compound  symmetry  case  functional  result  experimental value
SrNbO3  P63mc  under an applied pressure of 15 GPa  vdW-DF2  average volume per atom 13.4 A^3/atom  SrNbO3 (Pnma) at ambient pressure: volume 13.07 Å³/atom (diffraction)
Hf4S  Pm-3m  -  LDA  density of states within about 0.2 eV of the Fermi energy 0.764 states/eV per atom  -